Q: What does BEEF-vdW give for Ti2HfTe6 [P-31c]?
A: The formation energy is -0.71 eV per atom.

Task: estimate the hybrid DFT (HSE06) result for CuCrTe2 [R-3m] (at 6 GPa) (remark: doubtful: it relaxed to a cell whose proportions differ from the given one's by over 8%).
Answer: density of states within about 0.2 eV of the Fermi level 0.053 states/eV per atom, spin polarisation near the Fermi level 95.73 % and largest spin moment on one atom 3.223 μB

Q: What does DFT (PBEsol) give for GaAsAl4N2P4 [Cm]?
A: The transverse speed of sound in a polycrystal is 3.656 km/s and the elastic Debye temperature is 470.7 K.

Task: estimate the hybrid DFT (HSE06) result for Cd3Pb5O8 [Cm] (on the lattice of Sr3Pb5O8).
Answer: calculated smallest direct gap 2.448 eV

Q: What does WC give for Sn5PbS6 [C2/m]?
A: The formation energy is -0.62 eV per atom.

Task: estimate the DFT (r2SCAN) result for InNi8Ca3 [R3m] (at 20 gigapascals).
Answer: lattice constant a 4.764 Å, lattice constant c 23.46 Å, density 7.611 g/cm³, mean distance to the nearest neighbour 2.500 Å, shortest distance from Ni to its first shell of neighbours 2.349 Å and longest distance from Ni to its first shell of neighbours 2.416 Å

Q: What does DFT (r2SCAN) give for RbAlS2 [Immm]?
A: The onset of strong absorption (10 per μm) is 4.968 eV, the reflectance at 589 nm is 10.70 %, the refractive index at 589 nm is 1.972, the extinction coefficient at 589 nm is 0.000, the refractive index at 193 nm is 2.634 and the extinction coefficient at 193 nm is 1.233.

Task: estimate the r2SCANh result for SnBa6O8 [Fm-3m].
Answer: volume 20.7 Å³ per atom

Task: estimate the DFT (r2SCAN) result for CuAl2-type dichromium boride (uniaxial strain ε = +1% along [001]).
Answer: volume 9.2 Å³ per atom
Measurements on unstrained Cr2B (I4/mcm) find a volume of 9.67 Å³/atom (diffraction).

Q: What does hybrid DFT (HSE06) give for Ca2NiN2 [I4/mmm] (+3.6% shear strain between [001] and [110])?
A: The net magnetic moment is 0.00 μB per atom.

Q: What does hybrid DFT (HSE06) give for MgAgZn2Se4 [C2] (remark: doubtful: it includes the strain energy of another functional's geometry)?
A: The energy relative to the I-42m order is 0.578 meV/atom.

Q: What does DFT (PBEsol) give for PbZrO3 [R-3c] (+1.5% shear strain between [1-100] and [0001])?
A: The hole mass (harmonic mean over directions) is 0.725 m_e, the median energy of the optical transitions is 5.935 eV, the energy relative to the unstrained cell is -0.127 meV/atom and the shear stress is 0.341 GPa.

Task: estimate the vdW-DF3-opt2 result for Ta4BaC6 [P4/mmm].
Answer: density of states within about 0.4 eV of the Fermi level 0.546 states/eV per atom

Task: estimate the SevenNet-0 (machine-learned potential) result for Ga2Ni4YLa [P-6m2] (+3.6% (0001) biaxial strain, out-of-plane dimension fixed).
Answer: energy relative to the unstrained cell 26.30 meV/atom and mean in-plane stress, positive in tension 6.340 GPa

Task: estimate the DFT (PBEsol) result for NiCoTi2Si2 [R3m] (+2% (0001) biaxial strain) (remark: doubtful: the average over energy may be far from the value at the Fermi level itself, and can even change the other way).
Answer: density of states within about 0.2 eV of the Fermi level 0.730 states/eV per atom

Task: estimate the DFT (LDA) result for YRu2Zn3 [P6/mmm].
Answer: density of states within about 0.2 eV of the Fermi level 0.738 states/eV per atom

Q: What does v2-sregTM give for MoK3Se4 [I-43m] (with the lattice vectors of K3MoS4)?
A: The density of states within about 0.2 eV of the Fermi level is 0.428 states/eV per atom, the spin polarisation near the Fermi level is 97.29 % and the largest spin moment on one atom is 0.787 μB.

Q: What does DFT (r2SCAN) give for NiCoZn2Cr2 [Amm2] (remark: doubtful: a missing or small moment may come from starting with too little spin, or none)?
A: The formation energy is 0.16 eV per atom.

Task: estimate the DFT (r2SCAN) result for Al2Cu4NbTi [P4/mmm].
Answer: lattice constant a 2.843 Å, lattice constant c 27.10 Å, density 6.809 g/cm³, mean distance to the nearest neighbour 2.577 Å, shortest distance from Ti to its first shell of neighbours 2.706 Å and longest distance from Ti to its first shell of neighbours 2.843 Å

Q: What does PET-OMat-S (machine-learned potential) give for NiPtCoSi3 [Pmm2] (remark: doubtful: it relaxed to a cell whose proportions differ from the given one's by over 8%)?
A: The formation energy is -0.35 eV per atom.

Q: What does DFT (LDA) give for Pt3Ag5 [Cmmm] (+4.5% shear strain between [100] and [010])?
A: The calculated band gap is 0.00 eV.

Task: estimate the DFT (PBEsol) result for Cd5BeTe6 [P3m1] (+1.2% (11-20) biaxial strain).
Answer: mean electron effective mass 0.08 electron masses

Task: estimate the hybrid DFT (HSE06) result for Ru6AgCu [C2/m] (on the lattice of Co6AgCu).
Answer: calculated band gap 0.00 eV

Task: estimate the HSE06+D3(BJ) result for C8H8OS2 [P-1] (remark: doubtful: the cell isn't fully relaxed).
Answer: calculated band gap 2.81 eV

Task: estimate the rev-vdW-DF2 result for Ca2Ir3As4 [P4mm] (+0.75% uniaxial strain along [001]).
Answer: calculated band gap 0.00 eV

Q: What does r2SCAN+D3(BJ) give for ZnCsP [P-6m2] (uniaxial strain ε = -0.8% along [1-100]) (remark: doubtful)?
A: The mean electron effective mass is 0.37 electron masses.

Task: estimate the SCAN result for rutile vanadium dioxide [P42/mnm] (uniaxial strain ε = +2.4% along [110]).
Answer: calculated band gap 0.00 eV
In experiments on unstrained VO2 (monoclinic M), the band gap is 0.7 eV (approximate, insulating low-temperature phase).

Q: What does PET-OMAD-S+D3(BJ) (machine-learned potential) give for ordered GaTe0.5S0.5 [P3m1] (ordering with P3m1 symmetry, 33% of pairs unlike)?
A: The volume is 24.0 Å³ per atom.

Task: estimate the DFT (PBEsol) result for Cu3In2Bi [Amm2] (at 2.5 GPa).
Answer: density of states within about 0.2 eV of the Fermi level 0.330 states/eV per atom

Q: What does LAK give for platinum [Fm-3m] (uniaxial strain ε = -3.6% along [001])?
A: The volume is 16.0 Å³ per atom.
When unstrained Pt (Fm-3m) is measured, the volume is 15.08 Å³/atom (diffraction).

Task: estimate the WC result for Sb2GaP2As [Imm2].
Answer: calculated band gap 0.00 eV

Q: What does DFT (PBEsol) give for CoNiV2Sb4 [P-3m1]?
A: The volume is 17.8 Å³ per atom.